DFT results

PET-OMat-S (machine-learned potential) gives Ti₆PtPd (space group No. 123) an elastic constant C44 of 21.03 GPa.
DFT-PBEsol gives B2 nickel monoaluminide an elastic constant C44 of 127.9 GPa, a VRH Poisson's ratio of 0.305, a vL (polycrystal) of 6.783 km/s, a polycrystalline transverse sound velocity of 3.592 km/s and an elastic Debye temperature θD of 525.3 K. Experimentally, it has a C44 of 112 GPa (B2, single crystal, 298 K) and a Poisson's ratio of 0.31 (single crystal, aggregate average of measured single-crystal constants).
PET-MAD-S 1.6 (machine-learned potential) predicts that Cs₃RbLi₂In₂I₁₂ (space group No. 160) has an elastic constant C44 of 3.50 GPa, a VRH Poisson's ratio of 0.291, a vL (polycrystal) of 2.188 km/s, a polycrystalline transverse sound velocity of 1.188 km/s and an elastic Debye temperature θD of 114.3 K.
DFT-PBEsol predicts that Pt (platinum) has an elastic constant C44 of 78.34 GPa. Measurements on it find a C44 of 76.5 GPa (single crystal, 300 K).
DFT-PBEsol gives Na₂Cd₃S₄ (space group No. 215) an elastic constant C44 of 14.06 GPa.
MS2 gives Mo (molybdenum) an elastic constant C44 of 115.5 GPa. Experimentally, it has a C44 of 110 GPa (bcc).
PET-MAD-S 1.6 (machine-learned potential) gives Sc₂BN₃ (space group No. 139) an elastic constant C44 of 67.23 GPa.
EAM (force field) gives AgNiCu₂ (space group No. 166) an elastic constant C44 of 27.21 GPa, a VRH Poisson's ratio of 0.382, a vL (polycrystal) of 4.108 km/s, a polycrystalline transverse sound velocity of 1.794 km/s and an elastic Debye temperature θD of 254.2 K.